DFT results

UFeAl (Cmcm, No. 63) / r²SCAN / largest atom-resolved magnetic moment 2.36 μ_B / Js 0.08 T / magnitude of the spin polarisation of the Fermi-level density of states 58 %
FeCl3 (Cm) / r²SCAN / largest atom-resolved magnetic moment 3.79 μ_B / Js 0.00 T / E(lowest non-FM order) − E(FM) -7 meV per magnetic atom; vs observed: FeCl3 (R-3): ordered moment = 4.3 μB (for Fe, 4.2 K)
CsVO(OH)₂ (Cmcm, No. 63) / r2SCAN+U+rVV10 / largest atom-resolved magnetic moment 1.44 μ_B / Js 0.00 T / E(lowest non-FM order) − E(FM) -40 meV per magnetic atom
RbMnFeS3 (Pnna) / r²SCAN / largest atom-resolved magnetic moment 3.57 μ_B / Js 0.00 T / E(lowest non-FM order) − E(FM) -573 meV per magnetic atom
YMnB (P4/nmm, No. 129) / r2SCAN+rVV10 (remark: the magnetic order is undecided) / largest atom-resolved magnetic moment 2.09 μ_B / Js 0.48 T / magnitude of the spin polarisation of the Fermi-level density of states 10 % / E(lowest non-FM order) − E(FM) 4 meV per magnetic atom
CsFe2P2 (I4/mmm) / GGA-PBE / largest atom-resolved magnetic moment 0.33 μ_B / Js 0.00 T / magnitude of the spin polarisation of the Fermi-level density of states 0.0 % / E(lowest non-FM order) − E(FM) -1 meV per magnetic atom
BaSrMn₂O₆ (P6̄m2, No. 187) / r2SCAN+U / largest atom-resolved magnetic moment 2.53 μ_B / Js 0.00 T / E(lowest non-FM order) − E(FM) -110 meV per magnetic atom
Ba₂ScRuO₆ (P4/mmm, No. 123) / r²SCAN / largest atom-resolved magnetic moment 1.37 μ_B / Js 0.00 T / magnitude of the spin polarisation of the Fermi-level density of states 0.0 % / E(lowest non-FM order) − E(FM) -69 meV per magnetic atom; vs observed: Ba2ScRuO6 (Fm-3m): ordered moment = 2.04 μB (for Ru, 3 K, neutron powder diffraction)
Mn₂NiPd (P4/mmm, No. 123) / GGA-PBE / largest atom-resolved magnetic moment 3.48 μ_B / Js 0.00 T / magnitude of the spin polarisation of the Fermi-level density of states 0.0 % / E(lowest non-FM order) − E(FM) -293 meV per magnetic atom
VReAs₂ (P2₁/m, No. 11) / r²SCAN / largest atom-resolved magnetic moment 1.69 μ_B / Js 0.00 T / magnitude of the spin polarisation of the Fermi-level density of states 0.0 % / E(lowest non-FM order) − E(FM) -119 meV per magnetic atom
Co2CrAsO6 (R3) / r2SCAN+U / largest atom-resolved magnetic moment 2.57 μ_B / Js 0.36 T / E(lowest non-FM order) − E(FM) -22 meV per magnetic atom
Mn5Bi2Se2 (P-3m1) / r2SCAN+rVV10 (remark: the magnetic order is undecided) / largest atom-resolved magnetic moment 4.39 μ_B / Js 0.00 T / magnitude of the spin polarisation of the Fermi-level density of states 0.0 % / E(lowest non-FM order) − E(FM) -200.2 meV per magnetic atom